We ran HSE06@PBE on tetragonal rutile stannic oxide and found that its computed largest energy gap near the Fermi level is 2.728 eV and its computed energy separation between the highest filled and lowest empty states is 2.728 eV. In the lab, it shows an optical gap of 3.63 eV (powder, diffuse reflectance). We ran DFT-LDA on cubic perovskite KNiF3 [Pm-3m] and found that its computed largest energy gap near the Fermi level is 0.818 eV and its computed energy separation between the highest filled and lowest empty states is 0.818 eV. In experiments on KNiF3 (Pm-3m), the band gap is 6.2 eV (cubic perovskite, approximate value). We ran HSE06 hybrid DFT on Al2PAs [P-4m2] and found that its computed largest energy gap near the Fermi level is 2.175 eV and its computed energy separation between the highest filled and lowest empty states is 2.175 eV. When ScZnInO₄ [No. 160] is calculated with AM05, the computed largest energy gap near the Fermi level is 1.930 eV and the computed energy separation between the highest filled and lowest empty states is 1.930 eV. We ran HSE06 hybrid DFT on ordered Sn₀.₁₂₅Si₀.₈₇₅C [No. 6] and found that its computed largest energy gap near the Fermi level is 2.418 eV and its computed energy separation between the highest filled and lowest empty states is 2.418 eV. When a two-dimensional crystal of BiSbTe₃ is calculated with r²SCAN+rVV10, the computed largest energy gap near the Fermi level is 0.701 eV and the computed energy separation between the highest filled and lowest empty states is 0.701 eV. We ran DFT (PBEsol) on Bi replacing Si (BiSi) (site 3 of 4) in silicon dioxide [No. 1] (x_Bi = 25%) and found that its computed largest energy gap near the Fermi level is 3.971 eV and its computed energy separation between the highest filled and lowest empty states is 0.317 eV. Experiment gives undoped SiO2 (phase not stated) a band gap of 9.0 eV (indirect). We ran r2SCAN meta-GGA on ZrTi₂GeO₈ [No. 6] and found that its computed largest energy gap near the Fermi level is 3.395 eV and its computed energy separation between the highest filled and lowest empty states is 3.395 eV. We ran HSE06@PBE on Se replacing S (SeS) in antimony sulfide iodide [No. 62] (1-in-8 replacement) and found that its computed largest energy gap near the Fermi level is 2.206 eV and its computed energy separation between the highest filled and lowest empty states is 2.206 eV. When undoped SbSI (paraelectric, Pnma) is measured, the optical gap is 1.95 eV (300 K, optical absorption edge). We ran B3LYP on Cd substituting for Li in Li2O [R-3m] (under +1.6% of biaxial strain in the (111) plane, 1 in 16) and found that its computed largest energy gap near the Fermi level is 3.187 eV, its computed energy separation between the highest filled and lowest empty states is 0.790 eV, its net spin magnetisation per cell is 0.994 μB and its largest local magnetic moment (spin contribution) is 0.186 μB. Experimentally, undoped Li2O (Fm-3m) has a band gap of 8.0 eV. We ran HSE06 hybrid DFT on Sc₄AlInN₆ [No. 12] and found that its computed largest energy gap near the Fermi level is 2.009 eV and its computed energy separation between the highest filled and lowest empty states is 2.009 eV. When Pb₃ZrTi₂O₉ [No. 25] is calculated with HSE06 hybrid DFT, the computed largest energy gap near the Fermi level is 3.342 eV and the computed energy separation between the highest filled and lowest empty states is 3.342 eV.